First-principles data

DFT-HSE06 predicts that triclinic AlPTeSe$_3$ (space group P1) (remark: doubtful) has a directionally averaged hole effective mass (harmonic mean) of 0.765 m_0.

DFT-r2SCAN gives cubic YScCu$_2$ (space group Fm$\bar{3}$m) a volume per atom of 18.9 Å³ per atom.

DFT-PBEsol predicts that orthorhombic Al$_4$P$_2$AsSb (space group Amm2) (+1.5% (001) biaxial strain, out-of-plane dimension fixed) has an energy relative to the unstrained structure of 5.075 meV per atom and a ⟨σ$_∥$⟩ (tension positive) of 2.303 GPa.

vdW-DF-C09 predicts that monoclinic BaCaAu$_2$P$_2$ (space group C2/m) has an electronic density of states near the Fermi level (within about 0.4 eV) of 0.162 states/eV per atom.

DFT-HSE06 predicts that MgCN2 (space group R-3m) (+0.5% biaxial strain in the (11-20) plane) has a c-axis length of 14.17 Å, a calculated density of 2.438 g/cc, an average nearest-neighbor distance of 1.468 Å, a shortest center-to-vertex distance in the Mg coordination polyhedron of 2.203 Å, a longest center-to-vertex distance in the Mg coordination polyhedron of 2.214 Å and an ε$_⊥$ (normal to the (11$\bar{2}$0) plane) of -0.339 %. Experiment gives unstrained MgCN2 (R-3m) a = 3.273, c = 14.128 Å (powder X-ray diffraction).

DFT-r2SCAN gives Ta2P3 (space group P-6m2) (on the lattice of Mo2P3) an electronic density of states near the Fermi level (within about 0.2 eV) of 0.576 states/eV per atom.

HISS predicts that Cd2Sn2PSb3 (space group C2) has a volume per atom of 31.7 Å³ per atom.

LDA (VWN) gives cubic PdTl$_2$F$_6$ (space group Fm$\bar{3}$m) (under uniaxial strain of -2.25% in the [110] direction) a calculated minimum direct band gap of 1.540 eV.

DFT (LDA) predicts that Mg4IrPtIn2 (space group P-6m2) has an electronic density of states near the Fermi level (within about 0.2 eV) of 0.515 states/eV per atom.

WC predicts that tetragonal WPt$_2$Cu (space group P4/mmm) has a calculated band gap of 0.00 eV.

MACE-MPA-0 (machine-learned potential) predicts that tetragonal LaRh$_2$Zn$_4$ (space group I4/mmm) has an E$_f$ of -0.42 eV/atom.

DFT-r2SCAN gives tetragonal Hf$_2$RhCu (space group P4/mmm) an electronic density of states near the Fermi level (within about 0.2 eV) of 0.906 states/eV per atom and an average band velocity magnitude at E$_F$ of 3.742 10⁵ m/s.

r2SCAN-L predicts that tetragonal Ti$_5$Pd (space group P4/mmm) has an E$_f$ of -0.16 eV/atom.

r2SCAN0+SOC gives monoclinic MgPbSn$_2$Te$_4$ (space group P2/m) a calculated minimum direct band gap of 0.623 eV.

DFT-PBEsol gives tetragonal silver mercury iodide (space group P$\bar{4}$2m) a θ$_D$ from elastic constants of 101.6 K. Measurements on Ag2HgI4 (I-4) find a Debye temperature of 82 K (from elastic constants, longitudinal and transverse sound velocities).

PET-MAD-S 1.6+D3(BJ) (machine-learned potential) predicts that trigonal Ga$_4$Al$_4$TeSe$_7$ (space group P3m1) (under uniaxial strain of +1% in the [11$\bar{2}$0] direction) has a lowest optical phonon frequency at Γ (imaginary shown as negative) of 12.04 cm^-1.

DFT-PBEsol gives rhombohedral Cu$_2$ScAlO$_4$ (space group R$\bar{3}$m) (superlattice, 1/1 stacking) a volume per atom of 11.3 Å³ per atom.

WC predicts that cubic SrZn$_2$Y (space group Fm$\bar{3}$m) has an electronic density of states near the Fermi level (within about 0.2 eV) of 0.665 states/eV per atom and an average band velocity magnitude at E$_F$ of 4.533 10⁵ m/s.

PET-OMat-S (machine-learned potential) gives Ga5PSb4 (space group R3m) a bulk modulus K of 48 GPa.

r2SCAN+D3(BJ) predicts that monoclinic GeSnS$_2$Se$_2$ (space group Cm) has a directionally averaged hole effective mass (harmonic mean) of 0.546 m_0.

r2SCANh predicts that hexagonal CdZnO$_2$ (space group P6$_3$/mmc) has a calculated band gap of 1.66 eV.

HISS predicts that tetragonal KHI$_2$ (space group I4/mcm) has a calculated minimum direct band gap of 5.140 eV.

BLYP predicts that trigonal SrAg$_2$Se$_2$ (space group P$\bar{3}$m1) has a directionally averaged hole effective mass (harmonic mean) of 0.252 m_0.

HSEsol gives AlN (space group F-43m) (-2% uniaxial strain along [110]) a volume per atom of 10.2 Å³ per atom. When unstrained AlN (P63mc) is measured, the volume is 10.43 Å³/atom (diffraction).

rVV10 gives monoclinic Sn$_2$Te$_2$Se (space group C2/m) a volume per atom of 31.2 Å³ per atom.

DD-PBE0 predicts that trigonal NaYSe$_2$ (space group P$\bar{3}$m1) (cell parameters taken from NaInSe$_2$) has a calculated band gap of 2.55 eV.

MACE-MPA-0 (machine-learned potential) predicts that Ni2Ge2STe3 (space group R3m) (remark: doubtful: it relaxed to a cell whose proportions differ from the given one's by over 8%; without LO-TO splitting) has an ω$_{max}$(Γ) of 210 cm^-1.

PET-OMat-S (machine-learned potential) predicts that monoclinic cobalt metaborate (space group C2/c) (remark: not the ground state) has a lowest optical phonon frequency at Γ (imaginary shown as negative) of 154.7 cm^-1.

DFT (LDA) gives orthorhombic NbTiAl (space group Imma) an electronic density of states near the Fermi level (within about 0.2 eV) of 0.955 states/eV per atom.

r2SCAN+D4 gives rhombohedral In$_5$N$_4$P (space group R3m) (-2.25% axial strain along [0001] at fixed cross-section) an electronic density of states near the Fermi level (within about 0.2 eV) of 0.065 states/eV per atom, an energy relative to the unstrained structure of 6.172 meV per atom and an axial stress under uniaxial loading (tensile positive) of -5.107 GPa.

DFT-HSE06 gives CsKAg2Te2 (space group P-3m1) a calculated minimum direct band gap of 1.498 eV.

rVV10 gives tetragonal MgCd$_3$At$_8$ (space group I$\bar{4}$2m) a directionally averaged hole effective mass (harmonic mean) of 0.401 m_0, a Hill shear modulus of 5.70 GPa, a modulus of elasticity (Hill average) of 15.34 GPa, an ω$_{max}$(Γ) of the simulation cell of 253.0 cm^-1, an excess enthalpy over a mechanical mixture of P42/nmc MgAt$_2$ and P42/nmc CdAt$_2$ of 0.606 meV per atom and a Hill-averaged Poisson ratio of 0.345.